Computed values

InAlCTe in R3m, (11-20) surface, 7.2 Å film
functional: PBEsol
EA: 4.22 eV

Rb2Cs2Se3S3 in Cm, (010) surface, 8.0 Å film
functional: PBE
EA: 3.08 eV

Cd3Se2Te in P63mc, (10-10) surface, 3.8 Å film
functional: PBE+D3(BJ)
EA: 3.81 eV

Ga3PAs2(10-10) surface in P63mc, thickness t = 10.2 Å
functional: PBEsol
EA: 3.99 eV

ordered Ge0.5Si0.5O2(110) surface in C2221, thickness t = 10.2 Å
functional: LDA
EA: 4.90 eV

SnSSe in P63mc, sheet, 4 layers
functional: HSE06@PBE
remark: doubtful
EA: 5.75 eV

InGaAl2Sb4(010) surface in Cm, thickness t = 4.4 Å
functional: LDA
EA: 3.95 eV

LiBeAs, (100) slab, with a thickness of about 9 Å, orientation given in the ordered crystal's own axes
functional: r2SCAN
EA: 2.99 eV

wurtzite CdS in P63mc, (11-20) surface, 6.2 Å film
functional: PBEsol+D3(BJ)
EA: 3.73 eV
experiment: CdS (P63mc): electron affinity = 4.8 eV (single crystal, photoemission)

ZrO2, (010) slab, roughly 8 Å in thickness, outermost Zr sites occupied by Sn
functional: TPSS
EA: 4.03 eV

SrCaPBr in P4/mmm, (110) surface, 9.2 Å film
functional: HSE06
EA: 2.37 eV

SnGeSe2 in P21/m, sheet, 2 layers
functional: vdW-DF-cx
EA: 4.02 eV

ordered Si0.5Ge0.5(001) surface in C2/c, H-passivated thin film, t = 9.6 Å
functional: r2SCAN+rVV10
EA: 3.83 eV

WSSe in P-3m1, 2D sheet, 1-layer-thick film
functional: optB88-vdW
remark: doubtful
EA: 4.22 eV

InGaNAs(11-20) surface in R3m, thickness t = 7.4 Å
functional: LDA
EA: 4.71 eV

PbFCl(11-20) surface in P63/mmc, thickness t = 4.3 Å
functional: PBE
EA: 3.18 eV

Ta2O5(010) surface in Cmmm, thickness t = 13.0 Å
functional: PBEsol
EA: 4.72 eV
experiment: Ta2O5 (phase not stated): electron affinity = 3.3 eV

RbNaLi2O2(100) surface in Pmn21, thickness t = 5.2 Å
functional: SCAN
EA: 1.05 eV

InGa2P2As(010) surface in Imm2, thickness t = 8.0 Å
functional: PBEsol+D3(BJ)
EA: 4.17 eV

Pb2Sn2I3Br5, 2D sheet
functional: PBEsol
remark: doubtful: the cells may differ in a second way, such as a distortion that only some of them made, so their differences needn't come from the stated change
EA: 4.14 eV

tetragonal rutile SnO2(100) surface, thickness t = 12.1 Å
functional: PBE+D3(BJ)
EA: 6.97 eV
experiment: SnO2 (P42/mnm): electron affinity = 4.8 eV

wurtzite ZnTe in P63mc, (11-20) surface, 8.7 Å film
functional: PBE
EA: 3.37 eV
experiment: ZnTe (cubic, F-43m): electron affinity = 3.53 eV (298 K)

Sn2GeSeTe2(11-20) surface in P3m1, thickness t = 4.3 Å
functional: PBE
EA: 3.83 eV

KF, (001) slab, roughly 14 Å in thickness, outermost K sites occupied by Ag
functional: PBE
EA: 4.47 eV

GaN, (110) slab, roughly 8 Å in thickness, outermost Ga sites occupied by Al
functional: LAK
EA: 3.63 eV

SnSiO4 in Cmmm, (010) surface, 13.0 Å film
functional: PBE
EA: 5.91 eV

Ga6Se3TeS2, 2D sheet
functional: r2SCAN
remark: doubtful
EA: 3.47 eV

ordered Mg0.5Zn0.5O(100) surface in Pmn21, thickness t = 9.8 Å
functional: SCAN
EA: 3.42 eV

AuInSe2(11-20) surface in R3m, thickness t = 8.6 Å
functional: PBEsol
EA: 4.43 eV

ordered PbS0.8Se0.2(010) surface in C2/m, thickness t = 6.4 Å
functional: rSCAN
EA: 4.32 eV

C in Fd-3m, (111) surface, 14.4 Å film, hydrogen-capped
functional: r2SCAN
EA: 0.49 eV

Lu2Si2O7 in C2/m, (110) surface, 5.3 Å film
functional: HSE06@PBE
EA: 2.45 eV